DFT results

Task: estimate the DFT (PBE) result for the (001) monoclinic Ta2NbGe3Si3 surface [C2] (6.7 Å film) (remark: doubtful: it includes the strain energy of another functional's geometry).
Answer: surface energy σ 2.05 J m-2

Q: What does PET-MAD-S 1.6+D3(BJ) (machine-learned potential) give for the (001) rock-salt ScN surface (9.0 Å film)?
A: The surface energy σ is 1.81 J m-2.

Q: What does PBE+D3(BJ) give for a sheet of Sc2Te3 [R-3m] (1 layer)?
A: The cleaving energy is 0.44 J m-2.

Task: estimate the SevenNet-0 (machine-learned potential) result for the (100) monoclinic Nb2Mo3 surface [C2/m] (13.0 Å film).
Answer: surface energy σ 2.85 J m-2

Q: What does DFT (PBEsol) give for the point defect Cu_i^0 in trigonal Pb2SnI6 [P-3m1] (36-atom cell) (remark: doubtful: the moment doesn't fit the electron count, so bands are partly filled on this k-mesh)?
A: The total spin magnetic moment of the cell is 0.567 μ_B and the largest atomic spin magnetic moment is 0.132 μ_B.

Task: estimate the GFN1-xTB (tight binding) result for trigonal ZrSSe [P3m1] (remark: doubtful: it relaxed to a cell whose proportions differ from the given one's by over 8%).
Answer: calculated width of the largest electronic gap close to E_F 0.265 eV and calculated energy separation between the highest filled and lowest empty states 0.265 eV
Experiment gives ZrSSe (alloy, P-3m1) a band gap of 1.32 eV (optical absorption).

Q: What does PET-OMat-S (machine-learned potential) give for a 2D form of Zr2Sn2S4TeSe3?
A: The ΔE_mix vs. isostructural 2D ZrSnS2Se2 and 2D ZrSnS2Te2 is 1.425 meV per atom.

Task: estimate the DFT (PBEsol) result for the (110) tetragonal PtNi2 surface [I4/mmm] (7.5 Å film).
Answer: near-Fermi-level density of states (DOS, window half-width ≈ 0.2 eV) 1.714 states/eV per atom, spin polarisation of the electronic states near the Fermi level -63.28 % and largest atomic spin magnetic moment 0.712 μ_B

Task: estimate the PET-OMat-S (machine-learned potential) result for trigonal AuCuSnBi [P3m1].
Answer: V/N 22.9 Å^3/atom

Task: estimate the RPBE result for the (010) surface of AuCuSn8 [C222] (5.9 Å film).
Answer: work function 3.58 eV

Q: What does PBE+D3(BJ) give for monoclinic NaLiNb2Br12 [Pc]?
A: The calculated width of the largest electronic gap close to E_F is 1.455 eV and the calculated energy separation between the highest filled and lowest empty states is 1.455 eV.

Q: What does DFT (PBEsol) give for the (100) surface of Si2CGe [P-4m2] (15.6 Å film)?
A: The near-Fermi-level density of states (DOS, window half-width ≈ 0.2 eV) is 0.110 states/eV per atom.

Task: estimate the PET-MAD-S 1.6 (machine-learned potential) result for a 2D form of rhombohedral Ti2Te2P [R-3m] (1 layer) (remark: doubtful: it includes the strain energy of another functional's geometry).
Answer: formation energy per atom -1.03 eV/atom

Q: What does PBE+D3(BJ) give for the point defect S_Se (site 2 of 5) in trigonal ordered MoSe1.25Te0.75 [P3m1] (1 in 15)?
A: The lattice parameter along the a axis is 3.352 angstrom, the cell parameter along the c axis is 26.09 angstrom, the mean dopant–neighbour distance over the 3 closest atoms is 2.405 angstrom and the relative change in mean atomic volume is -0.524 %.

Task: estimate the PET-OMAD-S (machine-learned potential) result for zinc-blende AlAs [F-43m].
Answer: V/N 22.9 Å^3/atom
In experiments on AlAs (F-43m), the volume is 22.67 Å³/atom (diffraction).

Task: estimate the DFT-LDA result for the (10-10) surface of AuAgSn2 [P-3m1] (3.7 Å film).
Answer: work function 4.57 eV